{"compound": "Hf2VSeS5", "space_group": "Cm", "system": "under 3 GPa", "method": "HSE06 hybrid DFT", "highest spin magnetic moment among all atomic sites [μ_B]": 1.090}
{"compound": "TaCrMg2N4", "space_group": "P2/m", "system": "under uniaxial strain of +1.5% in the [100] direction", "method": "DFT (PBEsol)", "highest spin magnetic moment among all atomic sites [μ_B]": 2.437, "energy relative to the unstrained structure [meV/atom]": 2.683, "axial stress under uniaxial loading (tensile positive) [GPa]": 5.973}
{"compound": "GaMnCuS3", "space_group": "P1", "system": "parallel magnetic moments", "method": "HSE06 hybrid DFT", "highest spin magnetic moment among all atomic sites [μ_B]": 4.412}
{"compound": "Mn2CrSe4", "space_group": "P-42m", "method": "HSE06 hybrid DFT", "remark": "doubtful", "highest spin magnetic moment among all atomic sites [μ_B]": 4.315}
{"compound": "ReOF4", "space_group": "C2/c", "method": "DFT (PBEsol)", "highest spin magnetic moment among all atomic sites [μ_B]": 0.863}
{"compound": "IrSr2O4", "space_group": "P4/mmm", "system": "-3% biaxial strain in (100), no Poisson relaxation", "method": "HSE06 hybrid DFT", "highest spin magnetic moment among all atomic sites [μ_B]": 1.736, "measured": "unstrained IrSr2O4 (I41/acd): ordered moment = 0.3 μB (for Ir)"}
{"compound": "AgErTe2", "space_group": "P-421m", "system": "under 1 GPa", "method": "HSE06 hybrid DFT", "highest spin magnetic moment among all atomic sites [μ_B]": 2.997}
{"compound": "MnC18N5H16O4", "space_group": "P-1", "system": "+4.5% [001] uniaxial strain, lateral dimensions fixed", "method": "r2SCAN+rVV10", "highest spin magnetic moment among all atomic sites [μ_B]": 3.352}
{"compound": "CrMgRbCsH6", "space_group": "P3m1", "system": "↑↓↑↓ spin stacking of (10-10) planes", "method": "r2SCAN+rVV10", "highest spin magnetic moment among all atomic sites [μ_B]": 1.579, "energy referenced to the state obtained from a ferromagnetic (FM) initial guess [meV per Cr atom]": 0.13}
{"compound": "Ta2NiCl12", "space_group": "P-1", "method": "B1WC", "highest spin magnetic moment among all atomic sites [μ_B]": 1.585}
{"compound": "WMnSr2O6", "space_group": "P21/c", "method": "r2SCAN+rVV10", "remark": "not the ground state", "highest spin magnetic moment among all atomic sites [μ_B]": 4.287, "measured": "ordered moment = 4.54 μB (for Mn, 2.4 K, neutron powder diffraction)"}
{"compound": "Ni2SSe", "space_group": "P-4m2", "system": "on the lattice of Pt2SSe", "method": "DFT (PBEsol)", "remark": "doubtful", "highest spin magnetic moment among all atomic sites [μ_B]": 0.056}
{"compound": "K2NiCl5", "space_group": "I4mm", "method": "r2SCAN+SOC", "highest spin magnetic moment among all atomic sites [μ_B]": 0.842, "magnitude of the largest atomic orbital magnetic moment [μ_B]": 0.020}
{"compound": "alpha-MnSO4", "method": "DFT (PBEsol)", "highest spin magnetic moment among all atomic sites [μ_B]": 4.082, "measured": "ordered moment = 4.8 μB (orthorhombic, for Mn, 4.2 K)"}
{"compound": "WFeO4Cl", "space_group": "Pmmn", "system": "AFM ↑↑↓↓", "method": "rMS-RPBEl", "highest spin magnetic moment among all atomic sites [μ_B]": 4.043, "ΔE vs. the FM-start solution [meV per Fe atom]": -8.654}
{"compound": "C12H36Cl12O6S6Tc3", "space_group": "P-1", "system": "at 3 GPa", "method": "BEEF-vdW", "highest spin magnetic moment among all atomic sites [μ_B]": 2.364}